TiMoRuPt [Pmmm] by PET-MAD-S 1.6 (machine-learned potential) => incompressibility 232 GPa
TlK4CuO2S [P4/mmm] by LDA => volume per atom 25.0 Å³ per atom
Sr3Ga2SnSi [Imm2] by HSE => heat of formation -0.57 eV per atom
zinc-blende magnesium sulfide by r²SCAN (remark: without LO-TO splitting) => ω_max(Γ) 336 1/cm; vs experiment: MgS (Fm-3m): highest zone-centre phonon 240 cm⁻¹ (infrared spectroscopy)
aluminum monotelluride [R3m] by LDA => volume per atom 29.8 Å³ per atom
MoPt2-type VPt2, +2% biaxial strain parallel to (001) by MEAM (force field) => E_strain 14.60 meV/atom, average in-plane normal stress (+ tensile, − compressive) 8.168 GPa
WCuNi2 [I-4m2] by GGA-PBEsol => volume per atom 11.8 Å³ per atom
GaTe [R-3m], +1.5% uniaxial strain along [11-20], other dimensions held by HSE06+D3(BJ) => theoretical E_g 0.43 eV; vs experiment: unstrained GaTe (monoclinic, C2/m): band gap 1.8 eV (direct)